Calculated properties

PET-OMat-S (machine-learned potential) run on FeCo4 (space group R-3m), on the lattice of IrCo4 (remark: without LO-TO splitting) finished: highest phonon wavenumber at q = 0 (without LO–TO splitting) = 242 cm-1
EAM (force field) run on Ti3MoCuNi (space group I4/mmm, No. 139), +2% (110) biaxial strain (remark: doubtful: it relaxed to a cell whose proportions differ from the given one's by over 8%; without LO-TO splitting) finished: highest phonon wavenumber at q = 0 (without LO–TO splitting) = 284 cm-1
r²SCAN run on rock-salt barium oxide (space group Fm-3m, No. 225), -1.2% (001) biaxial strain (remark: without LO-TO splitting) finished: highest phonon wavenumber at q = 0 (without LO–TO splitting) = 131 cm-1 [lab value: unstrained BaO (Fm-3m): highest zone-centre phonon = 146 cm⁻¹ (infrared TO mode)]
GGA-PBEsol run on ScAu2Ga4 (space group R-3m, No. 166) (remark: without LO-TO splitting) finished: highest phonon wavenumber at q = 0 (without LO–TO splitting) = 237 cm-1
r²SCAN run on Cu3Au2Sn (space group C2/m, No. 12), -3% (010) biaxial strain (remark: without LO-TO splitting) finished: highest phonon wavenumber at q = 0 (without LO–TO splitting) = 188 cm-1
PET-MAD-S 1.6 (machine-learned potential) run on MgHg2SSe2 (space group Immm) (remark: without LO-TO splitting) finished: highest phonon wavenumber at q = 0 (without LO–TO splitting) = 218 cm-1
GGA-PBEsol run on Zn2SbBr (space group P-4m2) (remark: without LO-TO splitting) finished: highest phonon wavenumber at q = 0 (without LO–TO splitting) = 249 cm-1
optB88-vdW run on RuSn (space group P63/mmc, No. 194) (remark: without LO-TO splitting) finished: highest phonon wavenumber at q = 0 (without LO–TO splitting) = 189 cm-1
r²SCAN run on K3AlP2 (space group Ibam, No. 72) (remark: without LO-TO splitting) finished: highest phonon wavenumber at q = 0 (without LO–TO splitting) = 371 cm-1
HSE06 run on AlNbO4 (space group I41md), +2.25% shear strain between [001] and [100] (remark: without LO-TO splitting) finished: highest phonon wavenumber at q = 0 (without LO–TO splitting) = 881 cm-1
r²SCAN run on WCo2Ni (space group P4/mmm) (remark: without LO-TO splitting) finished: highest phonon wavenumber at q = 0 (without LO–TO splitting) = 257 cm-1
GGA-PBEsol run on calcium metagermanate perovskite (space group Pnma, No. 62), (100) plane strained biaxially by -2.25%, remaining dimensions unchanged (remark: without LO-TO splitting) finished: highest phonon wavenumber at q = 0 (without LO–TO splitting) = 808 cm-1
GGA-PBEsol run on LaNiGe2 (space group R-3m, No. 166) (remark: without LO-TO splitting) finished: highest phonon wavenumber at q = 0 (without LO–TO splitting) = 232 cm-1
GGA-PBEsol run on ScZnAlO4 (space group R3m, No. 160) (remark: without LO-TO splitting) finished: highest phonon wavenumber at q = 0 (without LO–TO splitting) = 695 cm-1
GGA-PBEsol run on Nb5Ir (space group Cmmm, No. 65) (remark: without LO-TO splitting) finished: highest phonon wavenumber at q = 0 (without LO–TO splitting) = 250 cm-1
GGA-PBEsol run on MnRuP4 (space group P2/m, No. 10) (remark: without LO-TO splitting) finished: highest phonon wavenumber at q = 0 (without LO–TO splitting) = 456 cm-1
GGA-PBEsol run on Ti2TaCN2 (space group Imm2) (remark: without LO-TO splitting) finished: highest phonon wavenumber at q = 0 (without LO–TO splitting) = 695 cm-1
Stillinger-Weber (force field) run on Cd3Hg2SeTe4 (space group R3m, No. 160) (remark: without LO-TO splitting) finished: highest phonon wavenumber at q = 0 (without LO–TO splitting) = 235 cm-1
HSE06 run on CdPt5P (space group P4/mmm) (remark: without LO-TO splitting) finished: highest phonon wavenumber at q = 0 (without LO–TO splitting) = 328 cm-1
r²SCAN run on Mg4Zn2S4TeSe (space group Cm, No. 8), sheared by +4.5% between the [001] and [010] axes (remark: without LO-TO splitting) finished: highest phonon wavenumber at q = 0 (without LO–TO splitting) = 352 cm-1
GGA-PBEsol run on Heusler HfPd2Sn (space group Fm-3m, No. 225) (remark: without LO-TO splitting) finished: highest phonon wavenumber at q = 0 (without LO–TO splitting) = 147 cm-1
r²SCAN run on AgCd2AlTe4 (space group I-42m, No. 121), P = 6 GPa (remark: without LO-TO splitting) finished: highest phonon wavenumber at q = 0 (without LO–TO splitting) = 344 cm-1
HSE06 run on Ca2ZnNi2 (space group Immm) (remark: without LO-TO splitting) finished: highest phonon wavenumber at q = 0 (without LO–TO splitting) = 209 cm-1
GGA-PBEsol run on FePdCu2 (space group P4mm, No. 99), uniaxial strain ∥ [100]: -1% (remark: without LO-TO splitting) finished: highest phonon wavenumber at q = 0 (without LO–TO splitting) = 268 cm-1